[PET-MAD-S 1.6 (machine-learned potential)] ZrS2 (Pca21): formation enthalpy = -1.72 eV atom⁻¹; vs lab value: ZrS2 (P-3m1): formation enthalpy = -135.3 kcal/mol (298 K)
[HSE06@PBE] tetragonal O6PbSnSrZr (P4/mmm): calculated min. direct gap = 4.022 eV
[SevenNet-0 (machine-learned potential)] rhombohedral As2BGa (R3m): lowest optical phonon frequency at Γ (imaginary shown as negative) = 89.12 cm⁻¹
[PBEsol] rhombohedral CaO6PbTi2 (R3m), -3% biaxial strain in the (0001) plane: E_strain = 24.11 meV atom⁻¹, mean in-plane stress (negative in compression) = -10.86 GPa
[LDA] monoclinic MnPSe3 (C2/m), on the lattice of MnPTe3: magnetization M = 0.00 Bohr magnetons per atom
[PBEsol] orthorhombic CsGaOSe (Pmm2), at 0.5 GPa: density of states N(E) averaged over approximately E_F ± 0.2 eV = 0.219 states/eV per atom, average electron speed at the Fermi level = 3.416 10⁵ m/s
[revTPSS] trigonal AlCuPt (P3m1), at 9 GPa: density of states N(E) averaged over approximately E_F ± 0.2 eV = 0.447 states/eV per atom, average electron speed at the Fermi level = 6.995 10⁵ m/s
[PBEsol] orthorhombic ordered Mg0.25Zn0.75O (Pmm2), -0.8% uniaxial strain along [100]: E_strain = 0.320 meV atom⁻¹, tension-positive uniaxial stress = -0.915 GPa
[GFN1-xTB (tight binding)] rhombohedral N5NbTi4 (R-3m), -1.5% uniaxial strain along [0001]: E_strain = 1.414 meV atom⁻¹, tension-positive uniaxial stress = -4.117 GPa
[PW91] half-Heusler TiNiSn (F-43m): incompressibility = 125 GPa; vs lab value: bulk modulus = 124.9 GPa
[PBEsol] hexagonal C6Li (P6/mmm), -3% biaxial strain in the (0001) plane: density of states N(E) averaged over approximately E_F ± 0.2 eV = 0.157 states/eV per atom, E_strain = 59.77 meV atom⁻¹, mean in-plane stress (negative in compression) = -38.37 GPa
[HSE06@PBE] ordered Hf0.5Zr0.5S2, 2D sheet: calculated energy gap = 2.05 eV